Simulation summary

Boltzmann equation in r2SCAN predicts that cubic perovskite BaO3Sn has a coherence fraction κC/(κP + κC) at room temperature from r2SCAN BTE calculations of 3.54 %, a ratio of largest to smallest principal lattice thermal conductivity at room temperature from the phonon Boltzmann equation at the r²SCAN level of 1.00, a r2SCAN phonon thermal conductivity κph in the direction of poorest heat conduction at room temperature of 8.45 W m-1 K-1, a mean ratio of phonon line width to phonon frequency at room temperature (DFT-BTE, r2SCAN) of 2.28 % and a directionally averaged lattice thermal conductivity κL at room temperature from the r2SCAN phonon BTE of 8.45 W m-1 K-1. Experiment gives BaO3Sn (Pm-3m) a thermal conductivity of 13.2 W/(m K) (single crystal, 300 K, 3-omega).